[r2SCAN] Fe-Ir compound FeIr (P-6m2): maximum local magnetic moment = 2.97 μ_B, saturation magnetisation μ_0M_s = 0.00 T, abs(P(E_F)) = 0.0 %, FM stabilisation energy against the most favourable competing order = -216 meV per magnetic atom
[r2SCAN] NdMnNiGe2 (neodymium manganese nickel germanide) (I-4m2) (remark: 4f moments left out): maximum local magnetic moment = 3.61 μ_B, saturation magnetisation μ_0M_s = 0.55 T, abs(P(E_F)) = 8 %, FM stabilisation energy against the most favourable competing order = 74 meV per magnetic atom
[r2SCAN] Ca-Mg-Cu compound CaMgCu (Pnma): cell volume per atom = 22.6 A^3/atom
[PBE] Dy2ReOsB4 (Pmn21) (remark: 4f levels left out): computed band gap E_g = 0.00 eV
[r2SCAN] LiZr2N3 (R-3m): formation energy per atom = -1.56 eV atom⁻¹
[PBE] ZrBr (zirconium bromide) (C2/m): cell volume per atom = 26.1 A^3/atom; vs lab value: ZrBr (R-3m): volume 24.86 Å³/atom (diffraction)
[r2SCAN+rVV10] TlGa3P4 (thallium gallium phosphide) (P-43m): cell volume per atom = 21.6 A^3/atom
[r2SCAN] Ba-Sn compound BaSn2 (P63mc): formation energy per atom = -0.57 eV atom⁻¹
[r2SCAN with independent particles and HSE06's gap] KAlTiO4 (potassium aluminum titanium oxide) (P-3), gap: HSE06, wavelength: 589, thickness: 500: polarization anisotropy of the absorption onset = 0.04 eV, optical absorption coefficient α at 589 nm = 0.00 per μm, IPA optical dielectric constant = 2.86, Abbe's number = 42.5
[r2SCAN] thiogallate-type CdAl2Se4: crystallographic density D_x = 4.39 g/cm^3, decomposition energy (negative if stable) = -38 meV atom⁻¹, atomisation energy per atom = 3.60 eV atom⁻¹; vs lab value: density 4.54 g/cm³ (defect chalcopyrite)
[r2SCAN] NaCuMn2F8 (sodium copper manganese fluoride) (P-1): magnetic moment per atom = 0.67 μB per atom
[r2SCAN+U] NaCoF6 (sodium cobalt fluoride) (R-3m): cell volume per atom = 11.9 A^3/atom
[r2SCAN] ReMnSi (rhenium manganese silicide) (Pnma): maximum local magnetic moment = 3.54 μ_B, saturation magnetisation μ_0M_s = 0.00 T, abs(P(E_F)) = 0.0 %, FM stabilisation energy against the most favourable competing order = -123.8 meV per magnetic atom
[r2SCAN+rVV10] K2PdS2 (potassium palladium sulfide) (Immm): formation energy per atom = -1.08 eV atom⁻¹
[HSE06] LaVOSe2 (C2/m): computed band gap E_g = 0.76 eV
[r2SCAN] LiAgAl2Se4 (I-4): magnetic moment per atom = 0.00 μB per atom
[r2SCAN] Gd-Au-Sn compound GdAuSn (Pnma): crystallographic density D_x = 11.12 g/cm^3, decomposition energy (negative if stable) = 86 meV atom⁻¹, atomisation energy per atom = 4.39 eV atom⁻¹, total DOS at the Fermi energy = 0.39 per eV per atom
[HSEsol] RbBiS2 (rubidium bismuth sulfide) (R-3m): cell volume per atom = 27.8 A^3/atom
[r2SCAN] Ra2TaMoO6 (radium tantalum molybdenum oxide) (Fm-3m): magnetic moment per atom = 0.00 μB per atom
[r2SCAN+U, with Eu²⁺ and U = 5 eV] CaEuBeO3 (calcium europium beryllium oxide) (C2/m): energy position of the first unoccupied 4f state from r²SCAN+U = 12.1 eV, r2SCAN+U energy of the highest occupied 4f state = 1.3 eV
[r2SCAN with independent particles and HSE06's gap, at long wavelengths] Na4BaP2 (sodium barium phosphide) (R-3m), gap: HSE06, wavelength: 589, thickness: 500: static refractive index in the independent-particle approximation = 2.64, static birefringence Δn (IPA) = 0.124
[HSE06] LiBiSCl2 (Cmcm): computed band gap E_g = 3.13 eV
[r2SCAN+U] CoF3 (cobalt fluoride) (Immm): cell volume per atom = 12.6 A^3/atom; vs lab value: CoF3 (R-3c): volume 12.09 Å³/atom (diffraction)
[r2SCAN] MnMoO4 (I41/a): maximum local magnetic moment = 4.30 μ_B, saturation magnetisation μ_0M_s = 0.00 T, FM stabilisation energy against the most favourable competing order = -10 meV per magnetic atom